Simulation summary

## Fe3GaN in Cmcm
MACE-MPA-0 (machine-learned potential) results
formation energy: -0.13 eV per atom

## hexagonal IrGe in P6_3/mmc, hexagonal
PET-OMAD-S (machine-learned potential) results
formation energy: -0.28 eV per atom
experimental value: IrGe (Pnma): formation enthalpy -66.2 kJ/mol (by direct synthesis calorimetry)